Calculated properties

Task: estimate the r²SCAN+rVV10 result for Lu4Zr3O12 (P-1, No. 2).
Answer: cell volume per atom 13 Å^3/atom

Q: What does r²SCAN give for Ca5In2P6 (Pbam, No. 55)?
A: The cell volume per atom is 23 Å^3/atom.

As measured, GdB3O6 (C2/c) has a volume of 9.81 Å³/atom (diffraction).
Task: estimate the r²SCAN result for GdB3O6 (gadolinium metaborate) (P-6c2, No. 188).
Answer: cell volume per atom 16 Å^3/atom

Q: What does r²SCAN+rVV10 give for GaSbO4 (gallium antimonate) (P-42_1m, No. 113)?
A: The cell volume per atom is 11 Å^3/atom.

Q: What does PBEsol give for Ti3Bi (R-3c)?
A: The cell volume per atom is 18 Å^3/atom.

Task: estimate the HSE06+D3 result for CuMgAuSiTe4 (I-4).
Answer: cell volume per atom 28 Å^3/atom

Q: What does r²SCAN give for Ba2TaO4 (I4/mmm, No. 139)?
A: The cell volume per atom is 16 Å^3/atom.

Q: What does r²SCAN give for Li2LuYFe2H12 (P-4m2)?
A: The cell volume per atom is 8 Å^3/atom.

Q: What does r²SCAN+rVV10 give for HgAlSi5As3 (P1)?
A: The cell volume per atom is 22 Å^3/atom.

Q: What does r²SCAN give for SrSnO2 (Pc, No. 7)?
A: The cell volume per atom is 17 Å^3/atom.

Task: estimate the r²SCAN+rVV10 result for HgInPSe (R3m).
Answer: cell volume per atom 27 Å^3/atom

When InN (P63mc) is measured, the volume is 15.39 Å³/atom (diffraction).
Task: estimate the r²SCAN result for InN (indium mononitride) (Pa-3, No. 205).
Answer: cell volume per atom 14 Å^3/atom

Task: estimate the HSE06 result for NaMg2Br5 (Cmcm).
Answer: cell volume per atom 30 Å^3/atom

Task: estimate the r²SCAN result for eakerite (Ca2Al2SnSi6O18(OH)2·2H2O).
Answer: cell volume per atom 11 Å^3/atom

Q: What does r²SCAN+U give for Ho13Cr5Sb6O42 (P-1, No. 2)?
A: The cell volume per atom is 12 Å^3/atom.

Task: estimate the LAK result for K3LiMgP14 (P1, No. 1).
Answer: cell volume per atom 27 Å^3/atom

Experiment gives KFeS2 (C2/c) a volume of 24.80 Å³/atom (diffraction).
Q: What does r²SCAN give for KFeS2 (potassium iron disulfide) (P2_1/c, No. 14)?
A: The cell volume per atom is 25 Å^3/atom.

Q: What does rev-vdW-DF2 give for Ag2Br (Cmcm, No. 63)?
A: The cell volume per atom is 23 Å^3/atom.

Q: What does r²SCAN+rVV10 give for Sr2PaP3 (C2/m, No. 12) (spin-restricted)?
A: The cell volume per atom is 27 Å^3/atom.

Task: estimate the r²SCAN+U result for Pt7VO16 (C2/m, No. 12).
Answer: cell volume per atom 11 Å^3/atom

Task: estimate the r²SCAN result for MgSi4C4 (R-3m, No. 166).
Answer: cell volume per atom 11 Å^3/atom

Q: What does r²SCAN give for Cu2BeSnS4 (I-42m, No. 121)?
A: The cell volume per atom is 18 Å^3/atom.

Q: What does r²SCAN+rVV10 give for AgZnPSe4 (I-4)?
A: The cell volume per atom is 25 Å^3/atom.

Q: What does r²SCAN+rVV10 give for CsW2O6 (Fd-3m, No. 227)?
A: The cell volume per atom is 15 Å^3/atom.